DFT results

Formula	Symmetry	Method	Remark	E_f [eV/atom]	experiment
Li2CaOSe	P4/mmm	SevenNet-l3i5 (machine-learned potential)	-	-1.85	-
BIn3N3P	Amm2	GGA-PBEsol	-	-0.04	-
Rb2KNaAu4Se2S2	Imm2	PBEsol+D3	-	-0.60	-
LiO4Cl	I-42m	DFT-LDA	-	-0.91	LiO4Cl (Pnma): formation enthalpy = -381 kJ/mol (298.15 K, evaluated thermochemical table)
Hf2NbAlC4	Pmmm	DFT-LDA	-	-0.51	-
TaW4N5	Amm2	GGA-PBEsol	-	-0.49	-
SrCaLa2Pt8	C2/m	r²SCAN	-	-0.98	-
Al2GaB6	R-3m	PET-MAD-S 1.6 (machine-learned potential)	-	0.12	-
CaRhSn3	I4mm	HSE	doubtful: it includes the strain energy of another functional's geometry	-0.55	-
Ba2HfZrN4	I-4	GGA-PBEsol	-	-1.39	-
Bi3SbTe6	Cm	r2SCAN+D3(BJ)	-	-0.23	-
Bi8Pd3Rh	C2/m	GGA-PBEsol	-	-0.22	-
LiHfIrGe	F-43m	r²SCAN	-	-0.84	-
NaAgTe	P63/mmc	WC	-	-0.50	-
Zr3ScV4Ge4	I4mm	GGA-PBEsol	-	-0.72	-
SnPbSi2O8	C2/m	GGA-PBEsol	-	-1.87	-
MgHg3S4	P-4m2	r²SCAN	-	-0.58	-
TiMoRu	P4/nmm	GGA-PBEsol	-	-0.25	-
Ga3Al2P4Sb	R3m	HSE	-	-0.50	-
ordered MgS0.2Se0.8	I4/mmm	GGA-PBEsol	-	-1.30	-
TiNb2TaC4	Pmmm	r2SCAN-L	-	-0.78	-
PbSn3Te3Se	Amm2	SG4	-	-0.35	-
Cu2IrMg	P4/mmm	optB88-vdW	doubtful: it includes the strain energy of another functional's geometry	-0.15	-
NbMoSi	Ima2	HSE	doubtful: it includes the strain energy of another functional's geometry	-0.50	-